Calculated properties

Compound & Space group & System & Functional & Result & experimental value \\
\hline
Ni₇Zn₃ & C2/m, monoclinic & (010) surface, t_film = 3.6 Å & GGA-PBEsol & calculated band gap 0.0 eV & - \\
Pt₂NiCuAl₆ & P3m1, trigonal & Ge_Al defect (next to 3 Cu and 3 Pt), 1 out of 24 & r2SCAN+SOC & density of states within about 0.4 eV of the Fermi level 0.202 states/eV per atom & - \\
LiLuS₂ & I4₁/amd, tetragonal & (001) surface, t_film = 8.1 Å & r²SCAN & ionization energy 5.3 eV & - \\
trirutile-type MgBi₂O₆ & - & - & GW (G0W0@r2SCAN) & calculated smallest direct gap 1.053 eV & band gap = 1.8 eV (powder, optical band gap) \\
Sr₂In₂Bi₂As & C2/m, monoclinic & Pb_Bi defect, 1 out of 8 & vdW-DF2 & density of states within about 0.4 eV of the Fermi level 0.345 states/eV per atom & - \\
CaZnO₂ & P3₁21, trigonal & (101̄0) surface, t_film = 11.0 Å & r²SCAN & ionization energy 5.0 eV & - \\
SrPdGa₄ & Cmcm, orthorhombic & - & PET-OMat-S (machine-learned potential) & shear modulus (Hill average) 26.03 GPa; Young's modulus (Hill average) 67.30 GPa; highest zone-centre vibration of the computed cell 210.9 cm⁻¹; Poisson's ratio (Hill average) 0.293; longitudinal speed of sound in a polycrystal 3.720 km/s; transverse speed of sound in a polycrystal 2.014 km/s & - \\
LuPtP & P-6m2 & (11-20) surface, 10.1 Å film & r²SCAN & mean distance to the nearest neighbour 2.519 Å; distance between the film's outermost nuclei 8.539 Å; shortest distance between two atoms 2.296 Å & - \\